First-principles data

r2SCAN gives Ca4NiAu3 [Pmm2] (on the lattice of Ca4NiCu3) a mean density of states in a window of roughly ±0.2 eV centred on E$_{F}$ of 0.428 states/eV per atom.
r2SCAN gives Ir2RhCo4Ni [P4/mmm] (remark: doubtful) a G$_{Hill}$ of 103.2 GPa, a VRH-averaged elastic modulus E of 269.6 GPa, a C$_{11}$ of 313.4 GPa, a C$_{12}$ of 170.3 GPa, a C$_{13}$ of 201.1 GPa and a C$_{33}$ of 313.9 GPa.
LDA gives monoclinic C$_{8}$H$_{18}$P$_{2}$O$_{4}$ [C2/m, No. 12] (remark: doubtful: it includes the strain energy of another functional's geometry) a formation energy of -0.45 eV atom⁻¹.
LDA predicts that orthorhombic PbHgSe$_{2}$ [Pnma, No. 62] (remark: doubtful: it includes the strain energy of another functional's geometry) has a formation energy of -0.28 eV atom⁻¹.
r2SCAN predicts that Zr6CN4O [C2] (-1.5% biaxial strain in the (001) plane) has a longest C bond length in the first coordination shell of 2.269 angstrom and a strain perpendicular to the (001) plane of 1.156 %.
r2SCAN+D4 predicts that tetragonal Ag$_{2}$Cu$_{5}$ [I4/mmm, No. 139] (initial space group: Immm) has a cell volume per atom of 13.0 A^3/atom.
rVV10 gives C6F4Br2 [P21/c] a conduction-band effective mass of 0.61 m_0.
PET-OMat-S (machine-learned potential) gives tetragonal RuCo$_{4}$Ga$_{3}$ [P4/mmm, No. 123] (remark: without LO-TO splitting) a highest Γ-point phonon frequency of 248 1/cm.
HSE06 predicts that CsIBr [C2/m] (C2/m order with 50% unlike pairs) has a cell volume per atom of 53.3 A^3/atom.
HSE06 predicts that monoclinic ordered Ag$_{2}$CdSn$_{0.5}$Ge$_{0.5}$S$_{4}$ [Pm, No. 6] (at 4.5 GPa) has a calculated direct gap E$_{g}$,dir of 1.742 eV.
rVV10 predicts that monoclinic C$_{24}$H$_{28}$N$_{2}$O$_{4}$ [C2/c, No. 15] (at 3 GPa) has a cell volume per atom of 7.8 A^3/atom. When C24H28N2O4 (C2/c) at ambient pressure is measured, the volume is 9.47 Å³/atom (173 K, diffraction).
r2SCAN predicts that tetragonal SrAgAl$_{3}$Ga$_{3}$ [P4mm, No. 99] (-1% biaxial strain parallel to (100)) has a strain energy of 1.591 meV per atom and a mean in-plane stress σ$_{∥}$ (positive = tensile) of -1.342 GPa.
r2SCAN+D3(BJ) predicts that monoclinic C$_{8}$H$_{6}$S$_{2}$ [P2$_{1}$/c, No. 14] (remark: doubtful) has a m$_{h}$* (harmonic average over directions) of 4.020 m_0.
SOGGA11 predicts that orthorhombic AuCuTe [Cmcm, No. 63] has a mean density of states in a window of roughly ±0.2 eV centred on E$_{F}$ of 0.138 states/eV per atom.
r2SCAN predicts that rhombohedral ordered InAs$_{0.2}$Sb$_{0.8}$ [R3m, No. 160] (+4.5% biaxial strain in (0001), no Poisson relaxation) has a strain energy of 42.02 meV per atom and a mean in-plane stress σ$_{∥}$ (positive = tensile) of 3.980 GPa.
r2SCAN gives Pd6SbTe2 [I4mm] a formation energy of -0.38 eV atom⁻¹.
r2SCAN predicts that rhombohedral ordered In$_{0.6}$Al$_{0.4}$As$_{0.8}$Sb$_{0.2}$ [R3m, No. 160] has a conduction-band effective mass of 0.05 m_0.
OFR2 predicts that ZrNb3Mo3Al [R3] (remark: doubtful: the average over energy may be far from the value at the Fermi level itself, and can even change the other way) has a mean density of states in a window of roughly ±0.2 eV centred on E$_{F}$ of 0.649 states/eV per atom.
optB86b-vdW gives Nb2VN3 [Cm] (+2.4% uniaxial strain along [100]) a mean density of states in a window of roughly ±0.4 eV centred on E$_{F}$ of 0.296 states/eV per atom.
PET-MAD-S 1.6+D3(BJ) (machine-learned potential) gives C4H6N2O4 [P-1] (at 1 GPa) a cell volume per atom of 8.3 A^3/atom. Experiment gives C4H6N2O4 (P-1) at ambient pressure a volume of 9.08 Å³/atom (150 K, diffraction).
r2SCAN+D3(BJ) gives orthorhombic C$_{4}$H$_{4}$I$_{2}$ZnN$_{2}$ [Imma, No. 74] (at 1.5 GPa) a conduction-band effective mass of 1.25 m_0.
PBEsol gives tetragonal Fe$_{2}$CoPdNi$_{4}$ [P4/mmm, No. 123] a mean density of states in a window of roughly ±0.2 eV centred on E$_{F}$ of 0.797 states/eV per atom, a spin polarization ratio near the Fermi energy of -61.76 %, a largest on-site spin moment of 2.962 Bohr magnetons, a MAE (positive for easy axis) of 0.017 meV per atom, a K$_{u}$ of 0.248 MJ/m³ and a μ$_{orb}$ of the most magnetic element of 0.058 Bohr magnetons.
PBEsol gives La3Hg2Sn4 [C2/m] a lowest optical phonon frequency at Γ (imaginary shown as negative) of 47.78 1/cm.
CAM-B3LYP predicts that Ba2WO5 [Pnma] has a calculated direct gap E$_{g}$,dir of 7.558 eV. As measured, it has a band gap of 3.9 eV (powder, UV-vis diffuse reflectance).
SevenNet-l3i5 (machine-learned potential) gives tetragonal Ni$_{7}$CuN$_{2}$ [P4/mmm, No. 123] a cell volume per atom of 10.2 A^3/atom.
r2SCAN gives tetragonal Fe$_{4}$Co$_{3}$Pt [I4/mmm, No. 139] (remark: doubtful: it includes the strain energy of another functional's geometry) a formation energy of -0.16 eV atom⁻¹.
r2SCAN0+SOC gives B3Al5As3Sb5 [R3m] (remark: doubtful: the k-points may have missed a band edge, or a crossing of bands) a calculated energy band gap of 0.68 eV.
r2SCAN predicts that hexagonal diiron silicide [P-62m, No. 189] (at 1.5 GPa) has a mean density of states in a window of roughly ±0.2 eV centred on E$_{F}$ of 0.474 states/eV per atom, a spin polarization ratio near the Fermi energy of -61.77 % and a largest on-site spin moment of 2.556 Bohr magnetons.
PBEsol gives trigonal Ti$_{3}$Ru$_{3}$C$_{4}$ [P3m1, No. 156] a calculated energy band gap of 0.00 eV.
B1WC gives triclinic BeCu$_{2}$ZrS$_{4}$ [P1, No. 1] (remark: doubtful: it includes the strain energy of another functional's geometry) an energy relative to the I-42m ordering of -32.48 meV per atom.
LDA predicts that monoclinic PtFe$_{5}$ [C2/m, No. 12] (non-spin-polarized) (remark: doubtful: it includes the strain energy of another functional's geometry) has an energy relative to the ferromagnetically initialized state of -60.42 meV per Fe atom.
PET-OMat-S (machine-learned potential) gives orthorhombic YLuAu$_{6}$ [Pmm2, No. 25] (ε_[001] = +0.75%, uniaxial) a strain energy of 0.366 meV per atom and a uniaxial stress (tension positive) of 0.785 GPa.